Lattice constant a: theory against experiment

Ti2Ni (Fd-3m)
- calculated, r2SCAN meta-GGA: 11.24 Å
- calculated, GGA-PBEsol: 11.14 Å
- experiment: 11.319 Å (diffraction)
- experiment: 11.333 Å (f.c.c., Fe3W3C type)

Lu2CoGa8 (P4/mmm)
- calculated, GGA-PBE: 4.201 Å
- calculated, r2SCAN meta-GGA: 4.15 Å
- experiment: 4.181 Å (tetragonal Ho2CoGa8 type, powder XRD)
- experiment: 4.178 Å (Ho2CoGa8 type)

pyrite-type MnS2
- calculated, HSE06 hybrid DFT: 6.106 Å
- calculated, PBE0: 6.106 Å
- calculated, GGA-PBE: 5.987 Å
- experiment: 6.109 Å (cubic)
- experiment: 6.1 Å (cubic)
- experiment: 6.108 Å (C2 (pyrite type), diffraction)

YbSn3 (Pm-3m)
- calculated, r2SCAN meta-GGA: 4.68 Å
- experiment: 4.861 Å (diffraction)
- experiment: 4.681 Å (experimental value quoted from Iandelli and Palenzona)

K2NiF4-type Ba2PbO4
- calculated, r2SCAN meta-GGA: 4.328 Å
- calculated, GGA-PBE: 4.388 Å
- calculated, GGA-PBEsol: 4.323 Å
- experiment: 4.305 Å (K2MgF4 type)
- experiment: 4.296 Å (K2NiF4 type)
- experiment: 4.296 Å (diffraction)

K2NiF4-type Rb2ZnF4
- calculated, GGA-PBEsol: 4.135 Å
- calculated, HSE06 hybrid DFT: 4.172 Å
- calculated, r2SCAN meta-GGA: 4.133 Å
- experiment: 4.104 Å (K2NiF4 type)

Dy3FeGaS7 (P63)
- calculated, GGA-PBE: 9.47 Å
- experiment: 9.595 Å (293 K, diffraction)

TmFe4Cu3O12 (Im-3)
- calculated, GGA-PBEsol: 7.078 Å
- experiment: 7.292 Å (100 K, diffraction)
- experiment: 7.309 Å (300 K, diffraction)